Computed values

## perovskite modification of CaZrO3, (001)-oriented film under -2% biaxial strain, space group P21/m, pseudocubic setting with a ≤ b
PBEsol on r2SCAN+rVV10 geometries results
remark: this method missed its lab check
optical permittivity along a: 4.72
optical permittivity along b: 4.62
optical permittivity along c: 4.74

## ion-pair production in the gas phase (e + TiCl3(NCO) → TiCl2(NCO)⁺ + Cl⁻ + e)
r2SCAN-D4//ωB97X-D3(BJ) results
remark: not checked against measurements
thermochemical threshold energy at 0 K: 9.03 eV

## gaseous MoBr2(CO)3, name: dibromotricarbonylmolybdenum
binary-encounter-Bethe (BEB) theory on Hartree-Fock orbitals with an ωB97M-V threshold results
remark: not checked against measurements; Hartree-Fock's electronic state may differ from DFT's; a ground state's spin is unsure
total electron-impact ionization cross section at 10 eV: 0.226 Å²
total electron-impact ionization cross section at 12 eV: 0.932 Å²
total electron-impact ionization cross section at 15 eV: 3.27 Å²
total electron-impact ionization cross section at 20 eV: 6.96 Å²
total electron-impact ionization cross section at 30 eV: 12.9 Å²
total electron-impact ionization cross section at 50 eV: 17.9 Å²

## gaseous 1-dimethylamino-2-methyl-2-propanol (Hdmamp), C atom (bonded to 2 H, N and C), isolated-molecule calculation
RPBE ΔSCF on r2SCAN+rVV10 geometries results
core-level C 1s binding energy (from the vacuum level, calibrated to one measured line): 290.98 eV
core-level C 1s binding-energy shift (relative to C bonded to 4 H in gaseous CH4): 0.14 eV

## neutral V atom interacting with a neutral Tc atom in vacuum, lowest state found, E(AB) − E(A) − E(B)
scalar-relativistic LDA results
remark: not checked against measurements
interaction energy (0.6 Å apart): 926.7 eV
interaction energy (0.7 Å apart): 516.8 eV
interaction energy (0.8 Å apart): 284.5 eV
interaction energy (0.9 Å apart): 159.1 eV
interaction energy (1 Å apart): 89.24 eV
interaction energy (1.1 Å apart): 48.48 eV

## PtBr3 [R-3]
rev-vdW-DF2 results
volume: 27.5 Å³ per atom
lab value: volume 27.06 Å³/atom (diffraction)

## dissociation of adsorbed NH2NH into adsorbed NH2N and H on Ni(111)
RPBE//rev-vdW-DF2 results
activation barrier from the adsorbed reactant: 1.07 eV

## gas-phase dissociative ionization e⁻ + CF2=CFCH=CH2 → CH2CCFCF2 + H⁺ + 2 e⁻, parent molecule: 1,1,2-trifluoro-1,3-butadiene
ωB97M-V//ωB97X-D3(BJ) results
thermochemical threshold energy at 0 K: 17.90 eV

## a-SiO2 with 4.1 OH/nm², reaction O-H* + (O)2Hf(C5H5)(NMe2)* → (O)3Hf(C5H5)* + HNMe2 (later ligand exchange; following O-H* + HfCp(NMe2)3 → O-Hf(C5H5)(NMe2)2* + HNMe2 and then O-H* + O-Hf(C5H5)(NMe2)2* → (O)2Hf(C5H5)(NMe2)* + HNMe2; the grafted Hf is bonded to two O of the surface), in-plane supercell area 1.45 nm²
r2SCAN+rVV10 results
remark: may be largely strain; one patch of a glass that a learned potential made
length of the new Hf-O bond in the product: 1.99 Å

## hydrogenated amorphous silicon carbon nitride (SiCN:H) with 39 at.% H (model composition Si36N22C28H54), reaction Si-CH3 + HF → Si-F + CH4 of one molecule with one Si-CH3 bond, single typical site: bond length 1.86 Å, Si under attack with 3 N and 1 C neighbors, departing C with 3 H and 1 Si neighbors and angles to the bond of 109°, 112° and 113°
PBE0-D3(BJ) on r2SCAN+rVV10 geometries results
remark: barely checked against measurements; the glass is a bond-switching model; probably about 0.2 eV too low, to judge by coupled cluster on molecules
transition-state energy (relative to the free gas and the empty glass): 1.54 eV
activation barrier (from the molecule's lowest state beside the bond): 1.97 eV

## bare molybdenum(110), bis(cyclopentadienyl)ruthenium adsorbed, in-plane cell area 1.12 nm²
optB88-vdW//r2SCAN+rVV10 results
remark: not checked against measurements; crowded by its periodic images; the adsorbed molecule has a nearly broken bond
molecular adsorption energy (negative if bound): -3.51 eV

## θ-alumina [C2/m], Cu_i, in the lowest-energy configuration along its migration path
hybrid DFT (HSE06) results
remark: not checked against measurements
lowest principal value of the elastic dipole (positive if it expands the crystal) (charge +1, Fermi level at the valence band top): 10.2 eV
middle principal value of the elastic dipole (positive if it expands the crystal) (charge +1, Fermi level at the valence band top): 11.9 eV
highest principal value of the elastic dipole (positive if it expands the crystal) (charge +1, Fermi level at the valence band top): 20.9 eV

## one potassium atom on free-standing monolayer 1H-MoS2 with oxygen in place of one sulfur of the upper face, as-landed position, atom supplied from below
r2SCAN+rVV10 results
remark: the spin state depends on the k-mesh
Hirshfeld moment of K: 0.00 μB
net spin moment: 1 μB

## formation of [Ti(C6H6NO6)(OH)(H2O)] from [Ti(OH)4(H2O)2] and C6H9NO6 in aqueous solution with release of 4 H2O, ligand, in any protonation state: nitrilotriacetate
ωB97M-V/SMD//B3LYP-D4 with 12 explicit outer waters results
remark: not checked against measurements, and ωB97M-V/SMD's mean absolute error on binding constants is 1.8 log units; a structure keeps a stray imaginary mode
log10 of the equilibrium constant at 25 °C: 15.0
standard Gibbs energy of reaction at 25 °C: -85.7 kJ/mol

## zinc-blende SiGe [F-43m], (V_Ge–V_Si) defect complex, an ordered alloy, charge -1, spin 1/2, about C1 symmetry, nucleus: Si with 3 Ge at 2.47 to 2.61 Å and 2 Si at 2.78 to 2.82 Å, 4.41 Å from the atom with the most spin
PBEsol on HSE06 geometries results
remark: the ground state is unsure; sensitive to the k-mesh; rough, as it's sensitive to the k-mesh; the isotropic part lacks core polarization
isotropic ²⁹Si hyperfine coupling a: -182 MHz
axial ²⁹Si hyperfine coupling b (A∥ = a + 2b): 1.08 MHz

## tetragonal tin monoxide, Li_Sn
HSE06 + a hydrogenic model with r2SCAN's band mass results
remark: an unsure finite-size correction; this method missed its lab check
transition level above valence band (0/-1): 0.11 eV
transition level below conduction band (0/-1): 0.23 eV